alpha′-Ag3In (Pm-3m): calculated and measured properties

Lattice constant a. Calculations give 4.236 Å with PBE, 4.138 Å with PBEsol and 4.188 Å with r²SCAN. Measurements give 4.144 Å (diffraction).

Volume. Calculations give 18.96 Å³/atom with PBE+SOC, 17.11 Å³/atom with LDA, 18.17 Å³/atom with vdW-DF-cx, 17.86 Å³/atom with OFR2, 18.11 Å³/atom with r2SCAN+D3(BJ)-ATM, 17.73 Å³/atom with PBEsol, 18.99 Å³/atom with MACE-MPA-0 (machine-learned potential), 17.74 Å³/atom with AM05, 19 Å³/atom with PBE, 18.01 Å³/atom with PBE+D3(BJ), 21.69 Å³/atom with vdW-DF2, 18.36 Å³/atom with r²SCAN, 16.91 Å³/atom with PBEsol+D3(BJ) and 18.06 Å³/atom with WC. Measurements give 17.79 Å³/atom (diffraction).